{"formula": "hexagonal VInP2Br2", "sg": "P-6m2", "xc": "PBE+D3(BJ)", "volume [Å³ per atom]": 22.8}
{"formula": "HfTiB2", "sg": "Pmc21", "case": "-1% uniaxial strain along [100]", "xc": "PET-MAD-S 1.6 (machine-learned potential)", "volume [Å³ per atom]": 11.7}
{"formula": "orthorhombic ZnMg2CdO4", "sg": "Amm2", "case": "+2.4% biaxial strain in the (001) plane", "xc": "PET-OMAD-S (machine-learned potential)", "volume [Å³ per atom]": 13.8}
{"formula": "trirutile-type Ta2MgO6", "case": "-0.8% uniaxial strain along [001]", "xc": "DFT-PBEsol", "volume [Å³ per atom]": 11.4, "measured": "unstrained Ta2MgO6 (P42/mnm): volume = 11.38 Å³/atom (diffraction)"}
{"formula": "orthorhombic NaRbSe", "sg": "Cmcm", "xc": "WC", "volume [Å³ per atom]": 33.2}
{"formula": "rhombohedral SnCdO3", "sg": "R32", "case": "-3% biaxial strain in the (0001) plane", "xc": "DFT-PBEsol", "volume [Å³ per atom]": 12.5}
{"formula": "InS", "sg": "R3m", "xc": "r²SCAN+D3(BJ)", "volume [Å³ per atom]": 26.4, "measured": "InS (Pnnm): volume = 23.29 Å³/atom (diffraction)"}
{"formula": "TiMoN", "sg": "P3m1", "xc": "RPBE", "volume [Å³ per atom]": 12.5}
{"formula": "trigonal SiC", "sg": "P3m1", "xc": "PET-OMAD-S (machine-learned potential)", "volume [Å³ per atom]": 10.4, "measured": "SiC (24-layer polytype, R3m): volume = 10.37 Å³/atom (diffraction)"}
{"formula": "trigonal Hg3Zn3Se2Te4", "sg": "P3m1", "xc": "PET-MAD-S 1.6 (machine-learned potential)", "volume [Å³ per atom]": 29.9}
{"formula": "orthorhombic Al3LuLa2O9", "sg": "Cmmm", "case": "at 2.5 GPa", "xc": "PET-MAD-S 1.6 (machine-learned potential)", "volume [Å³ per atom]": 10.3}
{"formula": "15R-ZnS", "case": "started as R3m (form 2)", "xc": "PET-OMAD-S (machine-learned potential)", "volume [Å³ per atom]": 19.2, "measured": "volume = 19.85 Å³/atom (15-layer polytype, diffraction)"}
{"formula": "hexagonal Hg", "sg": "P6/mmm", "xc": "PET-OMat-S (machine-learned potential)", "volume [Å³ per atom]": 32.0, "measured": "Hg (P21/c): volume = 45.13 Å³/atom (diffraction)"}
{"formula": "tetragonal ZrSnSr2O6", "sg": "P4/mmm", "xc": "DFT-r2SCAN", "volume [Å³ per atom]": 13.8}
{"formula": "B2 MgLa", "sg": "Pm-3m", "case": "-1% biaxial strain in the (001) plane", "xc": "PET-OMAD-S (machine-learned potential)", "volume [Å³ per atom]": 30.0, "measured": "unstrained MgLa (Pm-3m): volume = 31.17 Å³/atom (diffraction)"}
{"formula": "orthorhombic Cr3VB3C", "sg": "Amm2", "case": "-0.8% biaxial strain in the (001) plane", "xc": "DFT-PBEsol", "volume [Å³ per atom]": 8.1}
{"formula": "rhombohedral Ti4C3", "sg": "R-3m", "case": "-1.5% biaxial strain in the (10-10) plane", "xc": "PET-OMAD-S (machine-learned potential)", "volume [Å³ per atom]": 12.3}
{"formula": "ZnGa2S4", "sg": "I-42m", "xc": "rev-vdW-DF2", "volume [Å³ per atom]": 20.7}
{"formula": "MnCoCr4O8", "sg": "F-43m", "xc": "PBE+U", "volume [Å³ per atom]": 11.1}
{"formula": "monoclinic ordered W0.5Mo0.5S2", "sg": "C2/m", "case": "at 3 GPa", "xc": "GFN1-xTB (tight binding)", "volume [Å³ per atom]": 16.5}
{"formula": "In", "sg": "Fm-3m", "xc": "PET-MAD-S 1.6 (machine-learned potential)", "volume [Å³ per atom]": 26.0, "measured": "In (I4/mmm): volume = 26.02 Å³/atom (diffraction)"}
{"formula": "cinnabar-type HgSe", "case": "+3% biaxial strain in the (10-10) plane", "xc": "r²SCAN+D3(BJ)", "volume [Å³ per atom]": 27.3, "measured": "unstrained HgSe (F-43m): volume = 27.98 Å³/atom (diffraction)"}
{"formula": "hexagonal AuCNS", "sg": "P6_3mc", "xc": "PET-MAD-S 1.6 (machine-learned potential)", "volume [Å³ per atom]": 21.4}
{"formula": "monoclinic InSc4LaN6", "sg": "C2/m", "xc": "DFT-r2SCAN", "volume [Å³ per atom]": 12.9}
{"formula": "hexagonal PtSi", "sg": "P6_3/mmc", "xc": "DFT (LDA)", "volume [Å³ per atom]": 15.5, "measured": "PtSi (Pnma): volume = 14.79 Å³/atom (diffraction)"}
{"formula": "trigonal CuCo3", "sg": "P-3m1", "xc": "DFT-PBEsol", "volume [Å³ per atom]": 10.6}
{"formula": "rhombohedral Ti2RuBiO6", "sg": "R3", "case": "at 5 GPa", "xc": "PET-OMat-S (machine-learned potential)", "volume [Å³ per atom]": 11.4}
{"formula": "rhombohedral Hg2AsBr", "sg": "R3m", "xc": "PET-OMat-S (machine-learned potential)", "volume [Å³ per atom]": 33.8}
{"formula": "monoclinic InSc2N3", "sg": "C2/m", "xc": "DFT-PBE", "volume [Å³ per atom]": 12.0}
{"formula": "CdSc2SnO6", "sg": "P-6m2", "case": "at 6 GPa", "xc": "r²SCAN+D3(BJ)-ATM", "volume [Å³ per atom]": 12.6}
{"formula": "orthorhombic ordered GaP0.75As0.25", "sg": "Amm2", "xc": "DFT (LDA)", "volume [Å³ per atom]": 20.4}
{"formula": "trigonal Al4TeSeS2", "sg": "P3m1", "xc": "DFT (LDA)", "volume [Å³ per atom]": 23.6}